3R-Lu2CCl2, +1% uniaxial strain along [1-100] by r2SCAN+D3(BJ) -> lattice parameter a 3.611 Å, cell length c 27.01 Å, crystal density 7.113 g/cc, ⟨d_NN⟩ 2.542 Å, shortest C nearest-neighbour distance 2.440 Å, longest C–X distance (X = first-shell neighbor) 2.461 Å [measured: unstrained Lu2CCl2 (3-layer polytype, R-3m): a = 3.602, c = 27.16 Å (X-ray diffraction)]
monoclinic Hf2TaW6 (C2/m, #12) by r2SCAN-L -> computed energy band gap 0.00 eV